According to PET-OMAD-S+D3(BJ) (machine-learned potential), ordered In$_{0.4}$Al$_{0.6}$P [Imm2] (-1% isotropic strain within the (100) plane) has a mean atomic volume of 21.4 Å³ per atom. At the HSE06 hybrid DFT level, ZrS$_{2}$ [Pca2$_{1}$] shows a calculated bandgap of 1.78 eV. Experiment gives ZrS2 (1T octahedral layered, P-3m1) a band gap of 1.68 eV. According to SevenNet-0 (machine-learned potential), WMoSi4 [P2] has a heat of formation of -0.45 eV/atom. According to r2SCAN meta-GGA, ordered Sn$_{0.125}$Si$_{0.375}$Ge$_{0.5}$ [Pmm2] has a calculated min. direct gap of 0.539 eV. According to r2SCAN meta-GGA, Nb$_{4}$Fe$_{3}$O$_{12}$F$_{2}$ [R$\bar{3}$m] has a highest spin magnetic moment among all atomic sites of 3.710 Bohr magnetons. According to vdW-DF, cubic perovskite SnPbO$_{3}$ [Pm$\bar{3}$m] (pressurized to 4 GPa) has a calculated min. direct gap of 1.325 eV. Experiment gives SnPbO3 (Fd-3m) at ambient pressure a band gap of 2.8 eV (powder, UV-vis diffuse reflectance). At the revTPSS level, Ta2Mo2Ge3Si5 [Amm2] (remark: doubtful: it includes the strain energy of another functional's geometry) shows a heat of formation of -0.48 eV/atom. According to DFT (PBE), BiCd$_{2}$Cl [P$\bar{6}$m2] has a heat of formation of -0.30 eV/atom.